1. Mg2GeSiN4 (Pc), neutral antisite Mg on the Ge sublattice, 32-atom supercell, elemental reference states: MACE-MPA-0 (machine-learned potential) formation energy E_f 2.45 eV
2. NaCl-type LuN, (0 0 1) face, slab thickness = 4.7 Å: HSE06@PBE E_vac − E_VBM 3.81 eV
3. AgSn2 (Fm-3m), (111) surface, 7.9 Å film: GGA-PBE surface energy per unit area 0.37 J/m^2
4. CoNi2Si6 (Immm), (1 0 0) face, slab thickness = 3.8 Å: GGA-PBEsol work function φ 4.71 eV
5. arsenopyrite (FeAsS), (0 0 1) face, slab thickness = 5.2 Å: PW91 (remark: doubtful: it includes the strain energy of another functional's geometry) surface energy per unit area 1.25 J/m^2
6. Na4HgP2 (R-3m), As atom occupying a P lattice site, 1 of 8 replaced: LAK (remark: doubtful: it includes the strain energy of another functional's geometry) ΔE_sub -0.06 eV
7. MnSe (P-3m1): revTPSS maximum site-projected spin moment 3.970 μB
8. monoclinic ZrO2 (P21/c), neutral Zr interstitial, 24-atom cell, O-rich: r²SCAN+D3(BJ)-ATM formation energy E_f 15.67 eV
9. SbGaSe2Te (R3m), sheet, 2 layers: PBE+D3(BJ) cleavage energy 0.49 J/m^2
10. ordered GaSe0.5S0.5 (P-6m2), P atom occupying a S lattice site, 1 of 8 replaced: rev-vdW-DF2 (remark: doubtful: the moment doesn't fit the electron count, so bands are partly filled on this k-mesh) calculated max. energy gap near E_F 0.778 eV, calculated gap between the highest occupied and lowest unoccupied levels 0.000 eV
11. ordered Mg0.8Zn0.2O (R-3m): SevenNet-l3i5 (machine-learned potential) atomic volume 9.8 Å³ per atom
12. 2H-WS2, atomically thin sheet, 2 layers thick: r²SCAN conduction band minimum below the vacuum level 3.95 eV; vs experimental value: WS2 (R3m): electron affinity = 3.62 eV (film, 1 layer, inverse photoemission with UPS)